VNbHfSi₆ (space group P2); SevenNet-l3i5 (machine-learned potential); VRH shear modulus G: 67.15 GPa; modulus of elasticity (Hill average): 178.0 GPa
Sn₈AgAu (space group C222), ε_biax = -0.75% in the (001) plane; GGA-PBE (remark: doubtful); near-Fermi-level density of states (DOS, window half-width ≈ 0.2 eV): 0.437 states/eV per atom
2H-WTe₂ (space group P6₃/mmc); GW (G0W0@PBE); calculated band gap: 1.10 eV [experiment: WTe2 (1T', 6-layer polytype): band gap 0.06 eV (quantum spin Hall monolayer on bilayer graphene/6H-SiC, ARPES)]
IrCeKO₄ (space group I4mm); SevenNet-l3i5 (machine-learned potential); cell volume per atom: 14.0 Å³/atom
rutile HfO₂; LDA; cell volume per atom: 12.1 Å³/atom [experiment: HfO2 (P21/c): volume 11.53 Å³/atom (diffraction)]
NbNBr (space group P3̄m1); GGA-PBE; near-Fermi-level density of states (DOS, window half-width ≈ 0.4 eV): 0.573 states/eV per atom
InGaAl2P4 (space group R3m), +1.5% uniaxial strain along [0001]; GFN1-xTB (tight binding); cell volume per atom: 22.9 Å³/atom
V₄P₂O (space group P6̄m2); GGA-PBE (remark: doubtful: it includes the strain energy of another functional's geometry); E_f: -0.81 eV atom⁻¹
Ni₃Co₃Fe₂ (space group P4̄m2); MEAM (force field); cell volume per atom: 11.3 Å³/atom
IrLaSi₃ (space group I4mm), biaxially strained by -3% in the (001) plane, cell otherwise fixed; r²SCAN; near-Fermi-level density of states (DOS, window half-width ≈ 0.2 eV): 0.286 states/eV per atom; E(ε) − E(0): 32.15 meV/atom; ⟨σ_∥⟩ (tension positive): -10.12 GPa
NiCo₁₁Mo₂Ta₂ (space group Amm2), ε_biax = -1.5% in the (001) plane; GGA-PBEsol (remark: doubtful); E(ε) − E(0): 8.664 meV/atom
Zn2CdHgS4 (space group P-42m); PET-OMat-S (machine-learned potential); incompressibility: 59 GPa
A15 AlNb₃ (space group Pm3̄n), uniaxial [110] strain of +0.5%; PET-OMat-S (machine-learned potential); E(ε) − E(0): 0.171 meV/atom; uniaxial stress (tension positive): 0.548 GPa
ordered TaAs₀.₅P₀.₅ (space group Imm2), ε_biax = +1% in the (001) plane; GGA-PBE; cell volume per atom: 16.9 Å³/atom
NiCoF₄ (space group Cmmm); MACE-MPA-0 (machine-learned potential); cell volume per atom: 11.9 Å³/atom
NaZrS2 (space group R3m); PET-OMat-S (machine-learned potential) (remark: without LO-TO splitting); highest Γ-point phonon frequency: 328 cm-1